DFT results

Task: estimate the GGA-PBEsol result for Ca2TiMnO6 in Fm-3m (remark: not the ground state).
Answer: Hill-averaged shear modulus GH 111.6 GPa, Young's modulus (Voigt–Reuss–Hill average) 281.4 GPa, elastic stiffness c11 369.2 GPa, elastic stiffness c12 108.9 GPa, elastic stiffness c44 100.7 GPa and highest spin moment of any atom 2.565 μ_B

Task: estimate the GFN1-xTB (tight binding) result for Mo3HfS8 in #187 (remark: doubtful: it relaxed to a cell whose proportions differ from the given one's by over 8%).
Answer: Hill-averaged shear modulus GH 20.52 GPa, Young's modulus (Voigt–Reuss–Hill average) 54.41 GPa, elastic stiffness c11 132.1 GPa, elastic stiffness c12 51.79 GPa and elastic stiffness c13 13.40 GPa

Q: What does MACE-MPA-0 (machine-learned potential) give for Ba2CaAs2 in #36?
A: The Hill-averaged shear modulus GH is 14.12 GPa, the Young's modulus (Voigt–Reuss–Hill average) is 36.42 GPa, the νH is 0.289, the aggregate compressional wave velocity VP is 3.368 km s⁻¹, the S-wave velocity of the polycrystalline material is 1.834 km s⁻¹ and the ΘD (elastic) is 183.2 K.

Task: estimate the PET-OMAD-S (machine-learned potential) result for In3Al3N4P2 in #156.
Answer: Hill-averaged shear modulus GH 42.74 GPa, Young's modulus (Voigt–Reuss–Hill average) 114.1 GPa, elastic stiffness c11 167.2 GPa, elastic stiffness c12 87.65 GPa, elastic stiffness c13 79.42 GPa and elastic stiffness c33 214.8 GPa

Task: estimate the MACE-MPA-0 (machine-learned potential) result for 2H-CuInO2 in P63/mmc.
Answer: Hill-averaged shear modulus GH 32.05 GPa, Young's modulus (Voigt–Reuss–Hill average) 87.57 GPa, elastic stiffness c11 146.4 GPa, elastic stiffness c12 64.35 GPa, elastic stiffness c13 83.58 GPa and elastic stiffness c33 278.1 GPa

Task: estimate the r²SCAN result for ZnTe in #216.
Answer: Hill-averaged shear modulus GH 25.23 GPa, Young's modulus (Voigt–Reuss–Hill average) 64.74 GPa, elastic stiffness c11 71.60 GPa, elastic stiffness c12 38.84 GPa and elastic stiffness c44 33.70 GPa
As measured, it has a shear modulus of 23.4 GPa, a Young's modulus of 61.1 GPa, a C11 of 71.3 GPa (300 K), a C12 of 40.8 GPa (zincblende, 298 K) and a C44 of 31.2 GPa (cubic).

Q: What does GGA-PBEsol give for HTlO2 in #205?
A: The Hill-averaged shear modulus GH is 42.50 GPa, the Young's modulus (Voigt–Reuss–Hill average) is 115.4 GPa, the elastic stiffness c11 is 186.8 GPa, the elastic stiffness c12 is 109.5 GPa, the elastic stiffness c44 is 45.26 GPa and the νH is 0.358.

Task: estimate the SevenNet-l3i5 (machine-learned potential) result for Cd2MgSSe2 in #119.
Answer: Hill-averaged shear modulus GH 16.60 GPa, Young's modulus (Voigt–Reuss–Hill average) 44.62 GPa, elastic stiffness c11 74.84 GPa, elastic stiffness c12 27.88 GPa, elastic stiffness c13 40.79 GPa and elastic stiffness c33 60.02 GPa

Task: estimate the MACE-MPA-0+D3(BJ) (machine-learned potential) result for TaSbO5 in Pmmm.
Answer: Hill-averaged shear modulus GH 69.28 GPa and Young's modulus (Voigt–Reuss–Hill average) 184.7 GPa

Task: estimate the GGA-PBEsol result for Al2AsSb in P3m1 (on the lattice of Ga2AsSb).
Answer: Hill-averaged shear modulus GH 33.18 GPa, Young's modulus (Voigt–Reuss–Hill average) 84.93 GPa, elastic stiffness c11 113.8 GPa, elastic stiffness c12 41.22 GPa and elastic stiffness c13 36.14 GPa

Q: What does GGA-PBEsol give for hexagonal Na3Bi in #194?
A: The Hill-averaged shear modulus GH is 10.69 GPa, the Young's modulus (Voigt–Reuss–Hill average) is 26.80 GPa, the elastic stiffness c11 is 36.79 GPa, the elastic stiffness c12 is 14.62 GPa, the elastic stiffness c13 is 4.23 GPa and the elastic stiffness c33 is 43.46 GPa.

Task: estimate the MACE-MPA-0 (machine-learned potential) result for ZrNbN2 in #123.
Answer: Hill-averaged shear modulus GH 94.56 GPa, Young's modulus (Voigt–Reuss–Hill average) 256.0 GPa, elastic stiffness c11 406.0 GPa, elastic stiffness c12 290.2 GPa, elastic stiffness c13 171.9 GPa and elastic stiffness c33 545.8 GPa

Task: estimate the PET-MAD-S 1.6 (machine-learned potential) result for Cd6SeTe5 in #8.
Answer: Hill-averaged shear modulus GH 13.02 GPa, Young's modulus (Voigt–Reuss–Hill average) 35.15 GPa, νH 0.350, aggregate compressional wave velocity VP 3.161 km s⁻¹, S-wave velocity of the polycrystalline material 1.519 km s⁻¹ and ΘD (elastic) 156.7 K

Q: What does LDA give for Sc3AlSi in #221?
A: The Hill-averaged shear modulus GH is 42.92 GPa, the Young's modulus (Voigt–Reuss–Hill average) is 106.5 GPa, the elastic stiffness c11 is 188.6 GPa, the elastic stiffness c12 is 8.23 GPa, the elastic stiffness c44 is 24.78 GPa and the νH is 0.240.

Q: What does PET-OMat-S+D3(BJ) (machine-learned potential) give for SrBiO2Cl in #63?
A: The Hill-averaged shear modulus GH is 20.62 GPa, the Young's modulus (Voigt–Reuss–Hill average) is 53.37 GPa, the νH is 0.294, the aggregate compressional wave velocity VP is 3.421 km s⁻¹, the S-wave velocity of the polycrystalline material is 1.848 km s⁻¹ and the ΘD (elastic) is 226.1 K.

Task: estimate the SevenNet-l3i5 (machine-learned potential) result for bcc Fe.
Answer: Hill-averaged shear modulus GH 56.67 GPa, Young's modulus (Voigt–Reuss–Hill average) 143.7 GPa, elastic stiffness c11 134.7 GPa, elastic stiffness c12 87.26 GPa and elastic stiffness c44 100.2 GPa
Experiment gives Fe (Im-3m) a shear modulus of 80 GPa (99.9+% purity), a Young's modulus of 210 GPa (α, 293 K), a C11 of 231.4 GPa (α, single crystal), a C12 of 146.5 GPa (α, single crystal, 293 K, ultrasonic) and a C44 of 116 GPa (α (ferrite), single crystal).

Q: What does MACE-MPA-0 (machine-learned potential) give for Au4PbBi in F-43m?
A: The Hill-averaged shear modulus GH is 13.76 GPa, the Young's modulus (Voigt–Reuss–Hill average) is 39.06 GPa, the elastic stiffness c11 is 92.60 GPa, the elastic stiffness c12 is 74.50 GPa, the elastic stiffness c44 is 18.23 GPa and the νH is 0.419.

Task: estimate the GGA-PBEsol result for Ga2NAs in P3m1.
Answer: Hill-averaged shear modulus GH 43.68 GPa, Young's modulus (Voigt–Reuss–Hill average) 113.9 GPa, elastic stiffness c11 145.5 GPa, elastic stiffness c12 71.78 GPa, elastic stiffness c13 60.84 GPa and elastic stiffness c33 201.3 GPa

Task: estimate the PET-OMAD-S (machine-learned potential) result for CdCu4S5 in #160.
Answer: Hill-averaged shear modulus GH 17.15 GPa, Young's modulus (Voigt–Reuss–Hill average) 48.15 GPa, elastic stiffness c11 105.1 GPa, elastic stiffness c12 72.79 GPa, elastic stiffness c13 66.30 GPa and elastic stiffness c33 132.1 GPa

Q: What does GGA-PBEsol give for Pb2ScNbO6 in Amm2 (on the lattice of Pb2InNbO6)?
A: The Hill-averaged shear modulus GH is 33.37 GPa and the Young's modulus (Voigt–Reuss–Hill average) is 87.54 GPa.

Task: estimate the GGA-PBEsol result for In2AsSb in #31.
Answer: Hill-averaged shear modulus GH 22.84 GPa, Young's modulus (Voigt–Reuss–Hill average) 59.17 GPa, νH 0.295, Vickers hardness (empirical model) 3.449 GPa, aggregate compressional wave velocity VP 3.731 km s⁻¹ and S-wave velocity of the polycrystalline material 2.011 km s⁻¹

Task: estimate the MACE-MPA-0 (machine-learned potential) result for Cu4SnAs10 in R3m.
Answer: Hill-averaged shear modulus GH 15.97 GPa, Young's modulus (Voigt–Reuss–Hill average) 42.99 GPa, elastic stiffness c11 67.34 GPa, elastic stiffness c12 32.23 GPa, elastic stiffness c13 33.19 GPa and elastic stiffness c33 88.72 GPa

Task: estimate the PET-OMat-S (machine-learned potential) result for Mg6Zn2BN in #123.
Answer: Hill-averaged shear modulus GH 33.46 GPa, Young's modulus (Voigt–Reuss–Hill average) 84.12 GPa, elastic stiffness c11 110.6 GPa, elastic stiffness c12 27.18 GPa, elastic stiffness c13 32.15 GPa and elastic stiffness c33 115.6 GPa

Task: estimate the GGA-PBEsol result for MgZnO2 in Cm.
Answer: Hill-averaged shear modulus GH 42.57 GPa and Young's modulus (Voigt–Reuss–Hill average) 115.2 GPa

Q: What does MACE-MPA-0 (machine-learned potential) give for InAlN2 in #123?
A: The Hill-averaged shear modulus GH is 124.9 GPa, the Young's modulus (Voigt–Reuss–Hill average) is 314.5 GPa, the elastic stiffness c11 is 395.7 GPa, the elastic stiffness c12 is 86.54 GPa, the elastic stiffness c13 is 159.1 GPa and the elastic stiffness c33 is 357.6 GPa.

Q: What does r²SCAN give for InGaAlSb3 in P3m1?
A: The Hill-averaged shear modulus GH is 29.02 GPa, the Young's modulus (Voigt–Reuss–Hill average) is 73.22 GPa, the elastic stiffness c11 is 94.34 GPa, the elastic stiffness c12 is 31.79 GPa and the elastic stiffness c13 is 26.37 GPa.

Task: estimate the SevenNet-0 (machine-learned potential) result for ZrVMn in Imma.
Answer: Hill-averaged shear modulus GH 17.04 GPa and Young's modulus (Voigt–Reuss–Hill average) 49.50 GPa

Task: estimate the GGA-PBE result for Zn4SnSiO8 in F-43m.
Answer: Hill-averaged shear modulus GH 39.65 GPa, Young's modulus (Voigt–Reuss–Hill average) 109.7 GPa, elastic stiffness c11 183.5 GPa, elastic stiffness c12 143.5 GPa and elastic stiffness c44 62.59 GPa

Q: What does PET-OMat-S (machine-learned potential) give for LiScTe2 in #166?
A: The Hill-averaged shear modulus GH is 21.95 GPa, the Young's modulus (Voigt–Reuss–Hill average) is 54.46 GPa, the elastic stiffness c11 is 73.84 GPa, the elastic stiffness c12 is 19.93 GPa, the elastic stiffness c13 is 18.84 GPa and the elastic stiffness c33 is 54.97 GPa.

Task: estimate the PET-MAD-S 1.6 (machine-learned potential) result for In8As5Sb3 in #6.
Answer: Hill-averaged shear modulus GH 22.25 GPa, Young's modulus (Voigt–Reuss–Hill average) 58.11 GPa, νH 0.306, Vickers hardness (empirical model) 3.359 GPa, aggregate compressional wave velocity VP 3.773 km s⁻¹ and S-wave velocity of the polycrystalline material 1.994 km s⁻¹

Task: estimate the PET-OMat-S+D3(BJ) (machine-learned potential) result for BiSb3Te6 in #12.
Answer: Hill-averaged shear modulus GH 15.83 GPa, Young's modulus (Voigt–Reuss–Hill average) 40.48 GPa, ω_max(Γ) of the simulation cell 155.1 cm^-1, energy relative to the ordered Pm structure -0.384 meV per atom and νH 0.279
Experiment gives Bi0.5Sb1.5Te3 (alloy, R-3m) a shear modulus of 21.1 GPa (initial sample before powdering, 4 mass% excess Te, ultrasonic), a Young's modulus of 48 GPa (polycrystal, ball milled, spark plasma sintered, grain size about 0.5 um, PEM) and a Poisson's ratio of 0.292 (initial sample before powdering, 4 mass% excess Te, ultrasonic).

Q: What does SevenNet-0 (machine-learned potential) give for Ru2Co2CuAl3 in #10?
A: The Hill-averaged shear modulus GH is 60.23 GPa, the Young's modulus (Voigt–Reuss–Hill average) is 160.3 GPa, the νH is 0.331, the aggregate compressional wave velocity VP is 5.613 km s⁻¹, the S-wave velocity of the polycrystalline material is 2.822 km s⁻¹ and the ΘD (elastic) is 403.3 K.